formula, space group, system, experiment, theory, remark, energy of formation [eV per atom]
HgMg3S2Te2, P3m1, -, -, PET-OMat-S+D3(BJ) (machine-learned potential), -, -0.87
CdZn₂SeTe₂, "P3m1, no. 156", -, -, PBE+D3, doubtful: it includes the strain energy of another functional's geometry, -0.45
In2TeSe, R3m, -, -, LDA, -, -0.39
W₂Pt₄NiSi₅, "Pm, no. 6", -, -, LAK, doubtful: it includes the strain energy of another functional's geometry, -0.33
TiVO4, I-4m2, -, -, PBEsol, doubtful: it includes the strain energy of another functional's geometry, -2.84
TaSnSe4, P2/m, "sheet, 1 layer", -, LDA, doubtful: it includes the strain energy of another functional's geometry, -0.46
CaLa₃In₄, "I4mm, no. 107", -, -, PET-OMat-S (machine-learned potential), -, -0.53
Al2NP, P3m1, -, -, LDA, doubtful: it includes the strain energy of another functional's geometry, -0.84
TiMoC, "P3m1, no. 156", -, -, PBEsol, doubtful: it includes the strain energy of another functional's geometry, -0.50
GeSi₅, "Imm2, no. 44", -, -, SCAN, doubtful: it includes the strain energy of another functional's geometry, 0.01
2H-molybdenum ditelluride, -, -, "MoTe2 (P21/m): formation enthalpy = -84 kJ/mol (powder, 298.15 K, quoted from O'Hare and Hope)", LDA, doubtful: it includes the strain energy of another functional's geometry, -0.29
Cd₆Hg₂MgZnSe₁₀, "P1, no. 1", -, -, PBEsol, -, -0.56
Cu₂TlSe₂, "I4/mmm, no. 139", -, "formation enthalpy = -118.6 kJ/mol (298 K, EMF of cells with a Cu+ solid electrolyte)", PET-MAD-S 1.6 (machine-learned potential), -, -0.32
GdYBr6, C2, -, -, PBE+D3(BJ), -, -2.13
Y2Sc2AlN5, Cm, -, -, PBE, doubtful: it includes the strain energy of another functional's geometry, -1.74
PtPdSi₂, "Pmn2₁, no. 31", -, -, vdW-DF-cx, doubtful: it includes the strain energy of another functional's geometry, -0.60
NaLi3Sb2Nb2O12, R3, -, -, MACE-MPA-0 (machine-learned potential), -, -2.19
Ge₅S₂Te₃, "Cm, no. 8", -, -, PBE, doubtful: it includes the strain energy of another functional's geometry, -0.13
Li₃Cu₂Cl₅, "C2/m, no. 12", -, -, PBE, -, -1.38
TiPd₃Si₃Ge, "Pm, no. 6", -, -, PBEsol, -, -0.53
M'-yttrium tantalate, -, -, "formation enthalpy = -2067 kJ/mol, or -3.571 eV/atom (M' monoclinic, powder, 298 K, oxide melt solution calorimetry with literature oxide enthalpies)", r2SCAN, doubtful: it includes the strain energy of another functional's geometry, -3.57
Ti₂SiGe₃, "C2, no. 5", -, -, r2SCAN, doubtful: it includes the strain energy of another functional's geometry, -0.40
BiSbSeTe₂, "Pm, no. 6", -, -, MACE-MPA-0+D3(BJ) (machine-learned potential), -, -0.25
Pb₃S₂Se, "C2/m, no. 12", -, -, PW91, doubtful: it includes the strain energy of another functional's geometry, -0.58